| crystal | space group | theory | remark | heat of formation [eV/atom] | measured |
|---|---|---|---|---|---|
| hexagonal ordered MnSe$_{0.25}$Te$_{0.75}$ | P$\bar{6}$m2, No. 187 | MACE-MPA-0 (machine-learned potential) | - | -0.20 | - |
| SnGeO4 | P-421m | SevenNet-l3i5 (machine-learned potential) | - | -1.59 | - |
| Cs2CdPbI6 | Fm-3m | GGA-PBEsol | - | -1.14 | - |
| hexagonal InAlS$_{3}$ | P6$_{3}$/mmc, No. 194 | GGA-PBEsol | - | -0.76 | - |
| monoclinic In$_{2}$GaAlO$_{6}$ | Cm, No. 8 | PBE+D3(BJ) | doubtful: it includes the strain energy of another functional's geometry | -1.93 | - |
| tetragonal K$_{2}$In$_{2}$IClBr$_{2}$ | P4mm, No. 99 | GGA-PBE | - | -1.21 | - |
| 4H-CdI2 | P63mc | PBE+D3 | - | -0.95 | CdI2 (CdI2 type, P-3m1): formation enthalpy = -0.701 eV/atom |
| Zn2HgSeTe2 | I-4m2 | PET-OMAD-S (machine-learned potential) | - | -0.37 | - |
| AlB3N4 | P-6m2 | rVV10 | - | -0.66 | - |
| trigonal ScInAlN$_{3}$ | P3m1, No. 156 | AM05 | doubtful: it includes the strain energy of another functional's geometry | -1.10 | - |
| marcasite-type cobalt ditelluride | - | rev-vdW-DF2 | - | -0.20 | formation enthalpy = -19.5 kcal/mol, or -0.282 eV/atom (measured at 603-723 K, corrected to 298 K with estimated heat capacity change, emf cell) |
| FeCo2CSn | P4/mmm | GGA-PBE | - | 0.00 | - |
| TiZn2Ge | P4/mmm | SevenNet-0 (machine-learned potential) | - | -0.34 | - |
| orthorhombic barium nitridoborate | P2$_{1}$2$_{1}$2$_{1}$, No. 19 | GGA-PBEsol | - | -1.09 | - |
| orthorhombic magnesium silicon nitride | Ima2, No. 46 | PET-OMat-S (machine-learned potential) | - | -0.90 | - |
| orthorhombic Zr$_{4}$CN$_{3}$ | Cmmm, No. 65 | PET-MAD-S 1.6 (machine-learned potential) | - | -1.80 | - |
| trigonal Ga$_{8}$Te$_{3}$Se$_{3}$S$_{2}$ | P3m1, No. 156 | DFT-LDA | doubtful: it includes the strain energy of another functional's geometry | -0.44 | - |
| orthorhombic Ta$_{5}$Nb | Pmmm, No. 47 | optB88-vdW | - | 0.17 | - |
| Hf3Nb3Si2 | R32 | GGA-PBE | doubtful: it includes the strain energy of another functional's geometry | -0.27 | - |
| hexagonal LiAuTe | P6$_{3}$/mmc, No. 194 | BLYP | doubtful: it relaxed to a cell whose proportions differ from the given one's by over 8% | -0.53 | - |
| trigonal ordered PbGe$_{0.75}$Sn$_{0.25}$ | P3m1, No. 156 | BLYP | - | 0.16 | - |
| Ag5NiSn2 | Pm | SevenNet-0 (machine-learned potential) | - | 0.01 | - |
| orthorhombic In$_{2}$Al$_{2}$P$_{3}$As | Amm2, No. 38 | PET-OMAD-S+D3(BJ) (machine-learned potential) | - | -0.30 | - |
| SbF3 | Fm-3m | WC | - | -2.07 | SbF3 (orthorhombic, Ama2): formation enthalpy = -915.5 kJ/mol (298 K) |
| CrFeCl4 | Cm | vdW-DF2 | - | -1.27 | - |
| monoclinic Sn$_{3}$CdMgSe$_{5}$ | Cm, No. 8 | DFT-LDA | - | -0.53 | - |
| Mo3Ga | Cmmm | GGA-PBE | - | 0.01 | Mo3Ga (Pm-3n): formation enthalpy = -66.4 kJ/mol (powder, high-temperature direct synthesis calorimetry) |
| ZrTaGe2 | Pmmm | GGA-PBEsol | - | -0.39 | - |
| V4CN3 | Pm-3m | r²SCAN | - | -1.03 | - |
| hexagonal NdNiAs | P6$_{3}$/mmc, No. 194 | GGA-PBE | - | -1.03 | - |
| orthorhombic ordered Mg$_{0.5}$Hg$_{0.5}$O | Pmn2$_{1}$, No. 31 | GGA-PBEsol | - | -1.46 | - |
| orthorhombic GaBP$_{2}$ | I2$_{1}$2$_{1}$2$_{1}$, No. 24 | PBE+D3(BJ) | doubtful: it includes the strain energy of another functional's geometry | -0.29 | - |